Q: What does DFT-PBE give for trigonal lead metaantimonate [#162] (at 3 GPa)?
A: The lowest zone-center optical phonon frequency (negative if imaginary) is 80.73 cm^-1, the average electronic part of the relative permittivity is 4.483, the n_avg (long-wavelength limit, mean over directions) is 2.117 and the refractive index difference ne − no is -0.055.
As measured, PbSb2O6 (P-31m) at ambient pressure has a refractive index of 2.092 (at 589 nm, in the basal plane, immersion in Cargille liquids).

Q: What does DFT-PBEsol give for a two-dimensional crystal of WSeTe (+2.25% uniaxial strain along a shortest lattice vector, other dimensions held)?
A: The lowest zone-center optical phonon frequency (negative if imaginary) is 138.7 cm^-1.